Simulation summary

Crystal	Symmetry	Case	Functional	Remark	Result	measured
NaCl-type InTe	-	-3% uniaxial strain along [001]	r2SCAN	doubtful	E(ε) − E(0) 8.411 meV/atom	-
Hg3SeTe2	I-4m2	-	WC	-	volume per atom 33.6 Å^3/atom	-
O4TiV	I-4m2	started as Pmn21	vdW-DF-C09	-	net magnetization 0.15 μB per atom	-
AgNi2Sn	F-43m	-	MACE-MPA-0 (machine-learned potential)	without LO-TO splitting	maximum zone-center phonon frequency (no LO-TO splitting) 178 cm^-1	-
Al3As2InP2	Pm	+2.4% biaxial strain in the (001) plane, other dimensions held	HSE06	-	theoretical bandgap 1.75 eV	-
6H-CSi	-	-2.4% biaxial strain in the (11-20) plane	EDIP (force field)	-	volume per atom 10.0 Å^3/atom	unstrained CSi (6-layer polytype, P63mc): volume 10.36 Å³/atom (diffraction)
AsGaPSb	R3m	-	r2SCAN+D3(BJ)	doubtful: it includes the strain energy of another functional's geometry	formation energy 0.04 eV/atom	-
AgSn	Pm-3m	on the lattice of AgPb	r2SCAN	-	DOS near EF (about ±0.2 eV) 0.352 states/eV per atom; average vF 12.07 10⁵ m/s	-
Br2ITl3	P-6m2	+1% uniaxial strain along [0001], other dimensions held	PBEsol	without LO-TO splitting	maximum zone-center phonon frequency (no LO-TO splitting) 109 cm^-1	-
ordered Hf0.5Ti0.5O2	P-4m2	on the lattice of HfZrO4	HSE06	-	theoretical bandgap 3.58 eV	Hf0.5Ti0.5O2 (orthorhombic, Pbcn): optical gap 3.42 eV (film, as deposited, indirect allowed transition, XPS Hf:Ti 0.48:0.52, optical absorption)
ordered Si0.625Ge0.375	P-43m	+1.2% biaxial strain in the (111) plane	GLLB-SC	-	theoretical minimum direct band gap 0.800 eV	-
Cu2FN	P-4m2	-1.5% biaxial strain in the (001) plane	PBE	-	cell length a 2.896 Å; lattice parameter c 5.664 Å; mass per unit volume 5.595 g cm⁻³; mean nearest-neighbour distance 1.956 Å; shortest N–neighbor distance in the first coordination shell 1.880 Å; longest N bond length in the first coordination shell 1.880 Å	-
Al3Ru3Ti2	P-4m2	+1.6% biaxial strain in the (100) plane	PBE	-	lattice parameter c 8.286 Å; mass per unit volume 6.758 g cm⁻³; mean nearest-neighbour distance 2.657 Å; shortest Ti–neighbor distance in the first coordination shell 2.640 Å; longest Ti bond length in the first coordination shell 2.987 Å; εzz (z normal to the (100) plane) -2.382 %	-
Se6Sn2Ti	-	2D slab, +3% uniaxial strain along a shortest lattice vector	PBE	-	ionization energy 5.81 eV	-
rock-salt InN	Fm-3m	-	LDA	-	cell length a 4.613 Å; mass per unit volume 8.719 g cm⁻³; mean nearest-neighbour distance 2.306 Å	InN (P63mc): density 6.81 g/cm³ (298 K)
CoNi8Ru3	Pmmm	-	PET-OMat-S (machine-learned potential)	-	lowest zone-center optical phonon frequency (negative if imaginary) 100.2 cm^-1	-
BiKO6Sn2	C2/m	-	PBE	-	mass per unit volume 5.188 g cm⁻³; mean nearest-neighbour distance 2.106 Å; cell length a 11.83 Å; unit cell dimension b 5.720 Å; lattice parameter c 5.975 Å; β (conventional cell) 113.0 deg	-
Cd6SSe2Te3	C2/m	-	rev-vdW-DF2	-	DOS near EF (about ±0.4 eV) 0.258 states/eV per atom	-
Mo3N7W4	P-6m2	P-6m2 order with 21% unlike pairs	r2SCAN	-	volume per atom 10.2 Å^3/atom	-
In2N5Sc2Y	R-3m	-	WC	-	average electron effective mass 0.57 m_0	-
Sn2NP	R-3m	-	rev-vdW-DF2	-	volume per atom 18.6 Å^3/atom	-
fluorite-type CoSi2	Fm-3m	-	SCAN	-	DOS near EF (about ±0.2 eV) 0.320 states/eV per atom; average vF 7.984 10⁵ m/s	-
CoNi	Fd-3m	-	MACE-MPA-0 (machine-learned potential)	-	formation energy 0.01 eV/atom	-
Ge7Sn	Amm2	-	PBE	doubtful	DOS near EF (about ±0.2 eV) 0.053 states/eV per atom	-
ordered In0.5Ga0.5Se	R3m	-	r2SCAN+D3(BJ)-ATM	-	average electron effective mass 0.13 m_0	-
AlB3N4	P-43m	-	TPSS	-	theoretical bandgap 3.62 eV	-
AgInI2	I4/mcm	+2% biaxial strain in the (110) plane, other dimensions held	r2SCAN	-	E(ε) − E(0) 3.752 meV/atom; average of the two in-plane principal stresses (tension taken as positive) 0.861 GPa	-
F5FeOV	P31	-	r2SCAN	-	net magnetization 0.25 μB per atom	-
NiSi8Ti7	Pm	-0.75% biaxial strain in the (001) plane	PBEsol	-	cell length a 6.272 Å; unit cell dimension b 3.602 Å; lattice parameter c 10.00 Å; mass per unit volume 4.548 g cm⁻³; mean nearest-neighbour distance 2.439 Å; shortest Ni–neighbor distance in the first coordination shell 2.280 Å	-
Ag5Bi2Cu	Pmm2	-	PBE	-	volume per atom 20.5 Å^3/atom	-
ScGe2SbTe5	P3m1	-3% biaxial strain in the (0001) plane	rev-vdW-DF2	-	volume per atom 28.1 Å^3/atom	-
ordered ReS0.5Se1.5	P3m1	-	rev-vdW-DF2	-	DOS near EF (about ±0.4 eV) 0.777 states/eV per atom	-